| Crystal | Symmetry | Method | Modulus of rigidity [GPa] | Modulus of elasticity in tension [GPa] | measured |
|---|---|---|---|---|---|
| dirubidium disulfide (Rb₂S₂) | P6̄2m | r2SCAN+rVV10 | 8 | 22 | - |
| Dy2CF2 | P-3m1 | DFT-r2SCAN | 78 | 196 | - |
| Sc₃Zr₂CN₄ | R3̄m | DFT-r2SCAN | 174 | 414 | - |
| diniobium pentoxide (Nb₂O₅) | I4mm | DFT-r2SCAN | 64 | 170 | Nb2O5 (P2/m): shear modulus 58.5 GPa (polycrystal, 295 K, sonic resonance); Nb2O5 (phase not stated): Young's modulus 150 GPa (ceramic, 293 K, hot pressed, approximate value) |
| Ti₂V₂WCd₃ | P4/mmm | DFT-r2SCAN | 33 | 90 | - |
| Bi₂₄Cu₇FeO₄₈ | C2 | r2SCAN+U | 24 | 61 | - |
| LiMgMn₂Te₄ | I4̄ | DFT-r2SCAN | 4 | 11 | - |
| LuInF₆ | R3̄ | DFT-r2SCAN | 17 | 30 | - |
| Eu₄ZrN₄ | R3̄m | DFT-r2SCAN | 25 | 66 | - |
| Fe2AlB2 | P2/m | DFT-r2SCAN | 168 | 412 | Fe2AlB2 (Cmmm): shear modulus 107.7 GPa (298 K, mechanical resonance), Young's modulus 264.5 GPa (298 K, mechanical resonance) |
| La₃YSi₄O₁₃ | P1̄ | DFT-r2SCAN | 44 | 115 | - |
| BeAl2SnN4 | Pmc21 | DFT-r2SCAN | 116 | 288 | - |
| Ba3SrO4 | Pm-3m | DFT-r2SCAN | 41 | 105 | - |
| Mn₅Rh₄Au₄Si | Cmmm | DFT-r2SCAN | 61 | 162 | - |
| dicalcium diborate (Ca₂B₂O₅) | P1̄ | DFT-r2SCAN | 39 | 103 | - |
| TlDyP₂Se₆ | P2₁ | r2SCAN+rVV10 | 16 | 40 | - |
| TiP-type zirconium monoarsenide | P6₃/mmc | DFT-r2SCAN | 71 | 180 | - |
| CsRb₃Mg₂V₂F₁₂ | P6₃/mmc | r2SCAN+U | 20 | 51 | - |
| KCoMnTe₂ | Cc | DFT-r2SCAN | 12 | 32 | - |
| TaV13S26 | P-3 | DFT-r2SCAN | 32 | 79 | - |
| InW₂O₆ | Ima2 | DFT-r2SCAN | 49 | 128 | - |
| Ni2SnAs | Pbcm | r2SCAN+rVV10 | 55 | 145 | - |
| barium nickel trioxide (BaNiO₃) | R3̄m | r2SCAN+U | 36 | 97 | - |
| CoRuGa₂ | Fm3̄m | DFT-r2SCAN | 97 | 247 | - |
| Ta₃Au₂C₂ | R3̄m | DFT-r2SCAN | 99 | 259 | - |
| dizinc pyrophosphate (Zn₂P₂O₇) | C2/c | DFT-r2SCAN | 48 | 119 | - |
| Nd₈O₉Se₃ | P2₁/m | DFT-r2SCAN | 50 | 126 | - |
| Nb10ZnAl4 | P2/m | DFT-r2SCAN | 86 | 219 | - |
| Ti₄Ge₂C₃ | P3̄m1 | DFT-r2SCAN | 122 | 297 | - |
| YCu3Al2O6 | C2/m | DFT-r2SCAN | 66 | 173 | - |
| MgTi36InSi16N18 | P-6m2 | DFT-r2SCAN | 122 | 300 | - |
| H₄Si₂C₂OF₂ | Imm2 | r2SCAN+rVV10 | 16 | 39 | - |